PBEsol predicts that Cd4 Pb1 Se5 in Imm2 (sheared by +1.8% between the [100] and [010] axes) has a calculated band gap of 1.2 eV.
B1WC gives lithium aluminum oxide in P3m1 a calculated band gap of 7.3 eV.
TASK predicts that In2 Li1 Na1 Se4 in I-4 (lattice parameters set to NaLiGa2Se4 values) has a calculated band gap of 3.2 eV.
DD-r2SCANH predicts that strontium hexafluoroplumbate in P312 has a calculated band gap of 9.3 eV.
DD-r2SCANH gives wurtzite silicon carbide a calculated band gap of 3.5 eV. In experiments on SiC (P63mc), the band gap is 3.33 eV (optical).
HSE12+SOC predicts that La1 Sc1 Zn4 in P6/mmm has a calculated band gap of 0.0 eV.
PBEsol gives Ag2 Cs1 H5 K2 in C2/m (lattice parameters set to CsK2Na2H5 values) a calculated band gap of 1.5 eV.
PBEsol+DMFT predicts that Co1 Ge1 Ir1 Mn1 in F-43m (under 6 GPa) has a calculated band gap of 0.0 eV.
HSE06 predicts that B1 strontium oxide (-0.5% uniaxial strain parallel to [110]) has a calculated band gap of 4.8 eV. Measurements on unstrained SrO (Fm-3m) find a band gap of 5.7 eV.
r2SCAN-L predicts that Ba1 In2 Mg2 Na1 in P-3m1 (lattice parameters set to BaCaMg2In2 values) has a calculated band gap of 0.0 eV.
HSE06 predicts that GaAl4As4P in I-4m2 has a calculated band gap of 2.1 eV.
LDA gives BeHgMnSe3 in Imm2 (remark: not the ground state) a calculated band gap of 0.0 eV.
r2SCAN predicts that Al5 As6 In1 in C222 has a calculated band gap of 1.8 eV.
r2SCAN gives Bi1 In4 in P-3m1 a calculated band gap of 0.0 eV.
PBEsol+DMFT predicts that Ru5Cu3 in P-6m2 has a calculated band gap of 0.0 eV.
HSE06 gives Br2 Cl4 Fr2 Na1 Sc1 in I4/mmm (lattice parameters set to Fr2AgScBr2Cl4 values) a calculated band gap of 5.0 eV.
LDA gives Ge1 Mg1 Se2 in P-3m1 a calculated band gap of 0.8 eV.
DD-r2SCANH gives Ca2 Cl3 I1 in Cm a calculated band gap of 7.0 eV.
HSE06 predicts that scheelite-type calcium tungstate has a calculated band gap of 5.8 eV.
optB86b-vdW predicts that Al1 Ni2 in Cmc2_1 has a calculated band gap of 0.0 eV.
HSE06 gives Cs1 I4 K2 Rb1 in P2/m (under 1 GPa) a calculated band gap of 5.0 eV.
TPSS gives Cd2 Pb1 S2 Te1 in Imm2 (lattice parameters set to Cd2HgS2Te values) a calculated band gap of 1.2 eV.
rSCAN gives Co4 Hf1 Nb1 Si4 in Cmmm a calculated band gap of 0.0 eV.
HSE06 predicts that In1 Mg1 Pt2 in I4/mmm ((001)-plane biaxial strain: +3%) has a calculated band gap of 0.0 eV.